Computed values

| compound | symmetry | case | experimental value | functional | remark | result |
|---|---|---|---|---|---|---|
| HfSn4S4Se6 | P3m1 | (0001) plane strained biaxially by +2% | - | optPBE-vdW | - | calculated direct band gap 0.777 eV |
| KAuH2S2 | Pm | - | - | HSE06@PBE | - | calculated direct band gap 2.335 eV |
| ScB4N5 | I-4 | - | - | PBEsol | - | calculated direct band gap 3.824 eV |
| Cd4GeSiO8 | P2/m | (010) plane strained biaxially by +2.4% | - | GW (G0W0 from PBE) | - | calculated direct band gap 1.343 eV |
| NaZnAs | P63/mmc | - | - | HSE06 | - | calculated direct band gap 1.231 eV; harmonic average of the effective mass of holes over crystal directions 0.164 m₀ |
| Ba3MgTa2O9 | P-3m1 | at 9 GPa | - | HSE06 | - | calculated direct band gap 5.099 eV |
| Pb3Hg3S2Se4 | Cm | - | - | PBEsol | - | calculated direct band gap 0.718 eV |
| Ge3SeTe2 | P3m1 | - | - | HSE06 | - | calculated direct band gap 1.040 eV |
| hexagonal diamond Si | P63/mmc | sheared by +0.75% between the [11-20] and [0001] axes | unstrained Si (diamond, Fd-3m): smallest direct gap 3.4 eV (approximate); unstrained Si (phase not stated): hole mass 0.56 m_e (4.2 K) | HSE06 | - | calculated direct band gap 1.680 eV; harmonic average of the effective mass of holes over crystal directions 0.260 m₀; elastic strain energy 0.191 meV per atom; shear stress 0.405 GPa |
| Ga2Al4Sb5As | Cm | - | - | HSE06@PBE | - | calculated direct band gap 1.065 eV |
| AlNbO4 | P21212 | +0.5% biaxial strain in the (100) plane | - | evGW0@r2SCAN | - | calculated direct band gap 4.460 eV |
| Zn8S5Se2Te | P3m1 | (0001) plane strained biaxially by +0.75% | - | HSE06 | - | calculated direct band gap 1.218 eV; median energy of optical transitions 6.698 eV |
| SrClI | C2/m | - | - | rev-vdW-DF2 | - | calculated direct band gap 4.276 eV |
| CH4N2Se | P-421m | (001) plane strained biaxially by +2% | - | r2SCAN+D4 | - | calculated direct band gap 3.972 eV |
| CuCd2GaSe4 | Pmn21 | - | - | LDA | doubtful: the gap is so narrow that the bands may be crossed or inverted | calculated direct band gap 0.019 eV |
| Te2SeSO8 | Cm | - | - | HSE06 | - | calculated direct band gap 4.347 eV |
| Ge4Zn2O4Br3Cl | P1 | at 4 GPa | - | GW (G0W0 from HSE06) | - | calculated direct band gap 3.583 eV |
| C40H24S2 | P-1 | at 2 GPa | C40H24S2 (P-1): optical gap 1.81 eV (film, UV-vis absorption onset) | MN12-SX | - | calculated direct band gap 1.034 eV |
| Cd2Hg4S3Se3 | P3m1 | (0001) plane strained biaxially by +2.4% | - | HSE06 | - | calculated direct band gap 0.375 eV |
| MgGaF5 | C2/c | - | - | GW (G0W0 from HSE06) | - | calculated direct band gap 10.57 eV |
| C10H22MgN4O16P4 | P-1 | at 4 GPa | - | HSE06+D3(BJ) | - | calculated direct band gap 5.606 eV |
| CaGaAsO | P63mc | +2.25% shear strain between [0001] and [1-100] | - | HSE06 | - | calculated direct band gap 2.485 eV; harmonic average of the effective mass of holes over crystal directions 0.229 m₀; elastic strain energy 0.914 meV per atom; shear stress 0.681 GPa |
| InPbGaF6 | P312 | at the lattice parameters of InCdGaF6 | - | r2SCAN | - | calculated direct band gap 3.427 eV |
| SnH8 | I-4m2 | at 1 GPa | - | evGW0@r2SCAN | - | calculated direct band gap 8.894 eV |